Computed values

| formula | space group | system | observed | functional | result |
|---|---|---|---|---|---|
| CaScSb | P4/nmm, no. 129 | - | - | OFR2 | near-Fermi-level density of states (DOS, window half-width ≈ 0.4 eV) 0.912 states/eV per atom |
| Ca2MnI6 | - | sheet | - | r²SCAN+rVV10 | largest local magnetic moment (spin contribution) 4.656 μB |
| Sc2Pd2Ga | Immm, no. 71 | - | - | r²SCAN | length of lattice vector a 4.289 Å; lattice parameter b 5.473 Å; c 7.701 Å; crystallographic density D_x 6.842 g/cm3; mean NN distance 2.636 Å; minimum nearest-neighbour distance 2.580 Å |
| InAl5N5As | P3m1, no. 156 | lead on the indium site, 1 in 4 | - | PBEsol | substitutional energy 1.10 eV |
| MnRu2As | Fm-3m | (110) surface, 8.4 Å film | - | PBEsol | near-Fermi-level density of states (DOS, window half-width ≈ 0.2 eV) 0.550 states/eV per atom; spin polarisation near the Fermi level 30.58 %; largest local magnetic moment (spin contribution) 3.733 μB |
| CoPd2Al3 | P4/mmm, no. 123 | - | - | r²SCAN | near-Fermi-level density of states (DOS, window half-width ≈ 0.2 eV) 0.361 states/eV per atom; spin polarisation near the Fermi level -1.59 %; largest local magnetic moment (spin contribution) 0.809 μB |
| LaNiCuGa | R3m, no. 160 | - | - | r²SCAN | cell volume per atom 18.9 A^3/atom |
| YSc2Al6(10-10) surface | P6/mmm, no. 191 | 20.1 Å film | - | r²SCAN+SOC | work function φ 4.38 eV |
| cubic potassium fluorosilicate | Fm-3m, no. 225 | - | volume 14.95 Å³/atom (298 K, diffraction) | SevenNet-l3i5 (machine-learned potential) | cell volume per atom 15.6 A^3/atom |
| TaWMo4Al2(11-20) surface | R-3m, no. 166 | 4.4 Å film | - | HSE06 | calculated band gap 0.00 eV |
| Ta5Mo4Ni | P4/mmm | - | - | SevenNet-0 (machine-learned potential) | elastic modulus C44 31.26 GPa; isotropic Poisson ratio (VRH) 0.427; polycrystalline P-wave velocity 4.498 km/s; polycrystalline shear wave velocity 1.608 km/s; Debye characteristic temperature from elastic data 213.6 K |
| Zr5Ga2Sb | Fmmm | neutral Ga-on-Zr antisite (11-fold site), 32-atom cell | - | HSE06 | near-Fermi-level density of states (DOS, window half-width ≈ 0.4 eV) 0.748 states/eV per atom |
| Au4Ag3In2 | C2/m, no. 12 | - | - | PET-MAD-S 1.6 (machine-learned potential) | G_Hill 15.68 GPa; VRH Young's modulus 44.30 GPa; isotropic Poisson ratio (VRH) 0.412; polycrystalline P-wave velocity 2.803 km/s; polycrystalline shear wave velocity 1.083 km/s; Debye characteristic temperature from elastic data 138.2 K |
| chalcopyrite cadmium germanium arsenide | - | lead on the germanium site, 1 in 8 | - | r²SCAN | length of lattice vector a 6.022 Å; c 11.42 Å; average distance from the dopant site to its 4 nearest neighbors 2.686 Å; per-atom volume change ΔV/V_0 2.318 % |
| Sc4AsTe2Se2 | C2/m, no. 12 | - | - | HISS | near-Fermi-level density of states (DOS, window half-width ≈ 0.4 eV) 0.286 states/eV per atom; mixing energy relative to Sc4AsSe4 and Sc4AsTe4 in the I4/m structure 24.80 meV atom⁻¹ |
| Mg2ZnO3 | Ama2, no. 40 | - | - | r²SCAN+D3(BJ)-ATM | cell volume per atom 14.3 A^3/atom |